Computed values

Task: estimate the r2SCAN meta-GGA result for AgAsSe2 in R-3m (at 2 GPa).
Answer: cell length a 3.863 angstrom, unit cell dimension c 19.38 angstrom, ρ_calc 6.777 g cm⁻³, mean nearest-neighbour (NN) spacing 2.732 angstrom, min. As–1NN distance 2.710 angstrom and longest As bond length in the first coordination shell 2.710 angstrom
Experimentally, AgAsSe2 (R-3m) at ambient pressure has a = 3.915, c = 20.376 Å (diffraction).

Task: estimate the DFT-LDA result for MnP-type vanadium monoarsenide.
Answer: DOS within ~0.2 eV of E_F 0.622 states/eV per atom

Q: What does DFT (PBE) give for NiHfSi in F-43m, no. 216?
A: The K_0 is 150 GPa.

Task: estimate the PET-OMat-S (machine-learned potential) result for BiNa3O4 in Cmmm, no. 65 (-1.6% biaxial strain in the (001) plane).
Answer: lowest q = 0 optical phonon frequency ν_opt (minus sign if imaginary) 69.30 cm-1

Task: estimate the TPSS result for MoZrN2 in P-3m1, no. 164.
Answer: DOS within ~0.2 eV of E_F 0.300 states/eV per atom and mean carrier speed at the Fermi energy 3.602 10⁵ m/s

Task: estimate the PET-OMat-S (machine-learned potential) result for Ba2FeTeO6 in Fm-3m.
Answer: Hill shear modulus 33.27 GPa, Young's modulus (Voigt–Reuss–Hill average) 90.73 GPa, C11 123.4 GPa, C12 104.5 GPa, C44 71.65 GPa and Voigt-Reuss-Hill Poisson ratio ν_VRH 0.363

Q: What does DFT (PBEsol) give for RhCo in P3m1 (-1.2% biaxial strain in the (0001) plane)?
A: The net magnetic moment μ is 0.85 μB per atom.

Task: estimate the MACE-MPA-0 (machine-learned potential) result for AlSc4YN6 in P4mm, no. 99 (+2% biaxial strain in the (001) plane).
Answer: ΔE vs. the undeformed cell 9.487 meV atom⁻¹ and average in-plane stress (tensile positive) 6.296 GPa

Q: What does PBE+D3(BJ) give for cadmium(II) selenide in P-6m2, no. 187?
A: The cell volume per atom is 23.4 A^3/atom.
In experiments on CdSe (P63mc), the volume is 28.05 Å³/atom (diffraction).

Q: What does rev-vdW-DF2 give for ordered In0.5Ga0.5Se in R3m, no. 160 (+4.5% uniaxial strain along [1-100])?
A: The cell volume per atom is 27.8 A^3/atom.

Q: What does GW (G0W0@PBE) give for ordered BaZr0.5Ti0.5O3 in P4/mmm, no. 123?
A: The calculated lowest direct bandgap is 3.328 eV.

Q: What does MACE-MPA-0 (machine-learned potential) give for TiPbAg2O4 in P-3m1, no. 164 (at 4 GPa)?
A: The cell volume per atom is 14.6 A^3/atom.

Task: estimate the rev-vdW-DF2 result for NbSrO3 in Pm-3m, no. 221 (at 20 GPa).
Answer: calculated energy gap 0.00 eV

Q: What does MACE-MPA-0 (machine-learned potential) give for AlAuCs2I6 in P4/mmm, no. 123?
A: The cell volume per atom is 41.6 A^3/atom.

Q: What does DFT-LDA give for Al2GaMn2Ge in P4mm, no. 99 (-1.6% biaxial strain in the (001) plane)?
A: The net magnetic moment μ is 0.67 μB per atom.

Q: What does DFT (PBEsol) give for CoFe15 in Pm-3m, no. 221 (+2% uniaxial strain along [001], other dimensions held)?
A: The mean nearest-neighbour (NN) spacing is 2.436 angstrom, the min. Fe–1NN distance is 2.434 angstrom and the longest Fe bond length in the first coordination shell is 2.443 angstrom.